DFT-PBEsol gives Ti2Cu3 (space group C2/m) an E_form of -0.05 eV per atom. Experiment gives Ti2Cu3 (P4/nmm) a formation enthalpy of -46.8 kJ/mol (calorimetry).
DFT-PBEsol predicts that WAlS4 (space group C2/m) has an E_form of -0.72 eV per atom.
DFT-r2SCAN predicts that ScRuGa5 (space group P4/mmm) has an E_form of -0.49 eV per atom.
SevenNet-l3i5 (machine-learned potential) predicts that LaInSb2Te6 (space group Imm2) has an E_form of -0.40 eV per atom.
DFT (LDA) predicts that In4BP2Sb3 (space group R3m) has an E_form of 0.07 eV per atom.
DFT-r2SCAN gives Al3Zn5P4 (space group Cm) an E_form of 0.16 eV per atom.
PET-OMAD-S (machine-learned potential) gives Sc4S2TeSeH4 (space group C2/m) an E_form of -1.27 eV per atom.
PET-MAD-S 1.6 (machine-learned potential) gives ZrTa2C2 (space group Immm) an E_form of -0.81 eV per atom.
DFT-PBEsol predicts that NbAuAl (space group P-6m2) has an E_form of -0.28 eV per atom.
DFT-HSE06 gives ordered RuGe0.4Si0.6 (space group P4/mmm) (remark: doubtful: it includes the strain energy of another functional's geometry) an E_form of -0.66 eV per atom.
SCAN+rVV10 predicts that ordered Na0.5K0.5F (space group R-3m) has an E_form of -2.96 eV per atom.
PET-MAD-S 1.6 (machine-learned potential) gives Au2CdSiS3Te (space group Cm) an E_form of -0.35 eV per atom.